| Compound | Symmetry | System | Theory | Remark | Result | experimental value |
|---|---|---|---|---|---|---|
| BaCa2NP | P4/mmm | - | LDA | - | formation energy -1.17 eV/atom | - |
| CdZnSnO4 | P2/m | - | MACE-MPA-0 (machine-learned potential) | - | cell volume per atom 12.4 Å³ per atom | - |
| monoclinic ScYSe3 | P21/m, monoclinic | on the lattice of ScBiSe3 | HSE06 | - | theoretical energy gap 2.04 eV | - |
| Y2GaAl4Si | Amm2 | - | PBEsol | without LO-TO splitting | ω_max(Γ) 326 cm⁻¹ | - |
| Rb4BeAsP | R3m | - | PET-OMAD-S (machine-learned potential) | - | frequency of the lowest Γ-point optical mode (negative values denote imaginary frequencies) 36.18 cm⁻¹ | - |
| rhombohedral InGaCrAlO6 | R3, rhombohedral | spins 120° spiral | PBEsol | - | total magnetic moment per atom 0.00 μB/atom | - |
| tetragonal Sr2RhCdN | P4/mmm, tetragonal | - | MACE-MPA-0 (machine-learned potential) | - | compression modulus 50 GPa | - |
| cubic BaAu | Pm-3m, cubic | - | r²SCAN+D3(BJ) | doubtful: it includes the strain energy of another functional's geometry | formation energy -0.75 eV/atom | - |
| Hf5Al2C3 | R-3m | - | MACE-MPA-0 (machine-learned potential) | - | arithmetic mean of the Voigt and Reuss shear moduli 107.8 GPa; Young's modulus E in the Hill approximation 265.0 GPa; C11 314.6 GPa; C12 89.82 GPa; C13 90.92 GPa; C33 296.7 GPa | - |
| antiperovskite Sr3SnO | Pm-3m, cubic | -3% biaxial strain in the (001) plane | HSE06 | - | theoretical energy gap 0.00 eV | - |
| CrVNbN3 | I4mm | on the lattice of CrTiNbN3 | HSE06 | doubtful | theoretical energy gap 0.00 eV | - |
| tetragonal Co4Pt5 | I4/mmm, tetragonal | - | LDA | - | theoretical energy gap 0.00 eV | - |
| Cd2Ga2Sn3 | C2/c | P-1 order with 75% unlike pairs | HSE06 | - | average DOS within approximately ±0.4 eV of the Fermi level 0.388 states/eV per atom | - |
| tetragonal Fe7Ga | I4/mmm, tetragonal | - | PET-OMat-S (machine-learned potential) | - | formation energy -0.05 eV/atom | - |
| tetragonal HfNi4Zn2Ge | P4/mmm, tetragonal | - | PBEsol | - | theoretical energy gap 0.00 eV | - |
| trigonal Nb2CSe2 | P-3m1, trigonal | - | r2SCAN | - | average DOS within approximately ±0.2 eV of the Fermi level 0.210 states/eV per atom | - |
| Zr6RuRh | I4/mmm | -1.2% biaxial strain in the (001) plane | r2SCAN | - | unit cell dimension a 4.604 angstrom; lattice constant c 15.06 angstrom; crystal density 7.815 g/cc; average nearest-neighbor distance 2.899 angstrom; min. Zr–1NN distance 2.824 angstrom; maximum distance from Zr to its first-shell neighbors 3.782 angstrom | - |
| Ca2Sc3Se6 | C2/m | - | r²SCAN+D3(BJ)-ATM | - | formation energy -2.12 eV/atom | - |
| orthorhombic VFeCoAg | Pmmm, orthorhombic | - | PET-OMat-S (machine-learned potential) | - | compression modulus 138 GPa | - |
| cubic Mn6FeGaO2 | Fm-3m, cubic | - | PBEsol+DMFT | - | largest paramagnetic-state d-shell local moment at long times 3.464 Bohr magnetons; largest instantaneous d-electron local moment 3.650 Bohr magnetons | - |
| tetragonal LiNbCoAl | P42/mmc, tetragonal | - | PBEsol+DMFT | - | largest paramagnetic-state d-shell local moment at long times 0.383 Bohr magnetons; largest instantaneous d-electron local moment 1.768 Bohr magnetons; ratio of the quasiparticle effective mass to the band mass 1.541 | - |
| tetragonal FeNiAl2 | P4/mmm, tetragonal | - | optB86b-vdW | - | frequency of the lowest Γ-point optical mode (negative values denote imaginary frequencies) 192.4 cm⁻¹ | - |
| orthorhombic TaMoRuNi5 | Pmm2, orthorhombic | - | BLYP | doubtful: it includes the strain energy of another functional's geometry | formation energy -0.10 eV/atom | - |
| PtCoNi | P3m1 | - | r2SCAN | without LO-TO splitting | ω_max(Γ) 297 cm⁻¹ | - |
| rhombohedral Sc6WO12 | R-3, rhombohedral | at 1.5 GPa | r2SCAN | doubtful | CBM effective mass 4.62 m_0 | - |
| monoclinic KNiSbBr2Cl4 | C2, monoclinic | - | LDA | - | total magnetic moment per atom 0.22 μB/atom | - |
| trigonal Sr3ZrTi2O9 | P-3m1, trigonal | on the lattice of Ba3ZrTi2O9 | r2SCAN | - | directional harmonic mean hole mass ⟨1/mh*⟩⁻¹ 1.250 m_0 | - |
| trigonal CaSnCl6 | P312, trigonal | - | r2SCAN | - | frequency of the lowest Γ-point optical mode (negative values denote imaginary frequencies) 68.66 cm⁻¹ | - |
| hexagonal CaIrO3 | P6322, hexagonal | at 2 GPa | r²SCAN+SOC | - | theoretical energy gap 0.00 eV | CaIrO3 (post-perovskite, Cmcm) at ambient pressure: band gap = 0.34 eV (resistivity) |
| trigonal KMoOsO6 | P312, trigonal | on the lattice of KCrOsO6 | r2SCAN | - | average nearest-neighbor distance 2.005 angstrom | - |
| monoclinic SeS | C2, monoclinic | - | r²SCAN+D3(BJ) | - | directional harmonic mean hole mass ⟨1/mh*⟩⁻¹ 0.912 m_0 | - |
| monoclinic C4H9NO4Se | Pc, monoclinic | - | HSE06+D3 | - | cell volume per atom 9.9 Å³ per atom | - |